Task: estimate the PBEsol result for Sc2Mn3Zn4 in Fmmm.
Answer: volume 14 Å³/atom

Task: estimate the r2SCAN result for Ba4ZrRu3O12 in R-3m, No. 166.
Answer: volume 14 Å³/atom

Task: estimate the PET-OMat-S (machine-learned potential) result for Hf2Ta3 in C2/m.
Answer: volume 20 Å³/atom

Q: What does PBEsol give for IrNi5Zn6 in Cmmm, No. 65?
A: The volume is 12 Å³/atom.

Q: What does r2SCAN give for Ba3Sr2Ca in Pm, No. 6?
A: The volume is 59 Å³/atom.

Task: estimate the PBEsol result for Be2HgZnSeTe3 in Pmm2, No. 25.
Answer: volume 25 Å³/atom

Task: estimate the rev-vdW-DF2 result for Ga2Ge2TeS in P2/m.
Answer: volume 25 Å³/atom

Task: estimate the PBEsol result for CaRuC in P4/nmm, No. 129.
Answer: volume 19 Å³/atom

Q: What does r²SCAN+SOC give for ScTa2Ru in Immm, No. 71?
A: The volume is 17 Å³/atom.

Q: What does r2SCAN give for La3AgO6 in P2/m, No. 10?
A: The volume is 15 Å³/atom.

Task: estimate the MACE-MPA-0 (machine-learned potential) result for SrLa2Sn2 in P4/mbm.
Answer: volume 34 Å³/atom

Q: What does rVV10 give for Sn2Mo2S5Se3 in Cm?
A: The volume is 23 Å³/atom.

Q: What does r2SCAN give for LaN2 in C2/c, No. 15?
A: The volume is 15 Å³/atom.

Task: estimate the PBEsol result for Nb8Cu in Fmmm, No. 69.
Answer: volume 17 Å³/atom

Task: estimate the rVV10 result for zircon-type BVO.
Answer: volume 15 Å³/atom
In the lab, it shows a volume of 14.63 Å³/atom (diffraction).

Q: What does r2SCAN give for Hf4Nb3WC6 in P1, No. 1?
A: The volume is 13 Å³/atom.

Q: What does r2SCAN give for Hf3SnO8 in P-43m, No. 215 (remark: doubtful: two programs disagree under PBEsol)?
A: The volume is 11 Å³/atom.

Q: What does MACE-MPA-0 (machine-learned potential) give for NiAgPd2In in Cm, No. 8?
A: The volume is 17 Å³/atom.

Q: What does r2SCAN give for Cr2RhN in R3m, No. 160?
A: The volume is 10 Å³/atom.

Q: What does PBEsol give for ZrFeNi4 in F-43m, No. 216?
A: The volume is 12 Å³/atom.

Q: What does HSE06 give for Rb2MgZn2Se4 in C2/m, No. 12?
A: The volume is 27 Å³/atom.

Q: What does PET-OMat-S (machine-learned potential) give for FeCoMn4 in P2_1/m, No. 11?
A: The volume is 11 Å³/atom.

Task: estimate the HSE06+D3 result for Hf5S5Se3Te2 in Cm, No. 8.
Answer: volume 25 Å³/atom

Q: What does r²SCAN+rVV10+SOC give for Sc2PdAg in Fm-3m, No. 225?
A: The volume is 19 Å³/atom.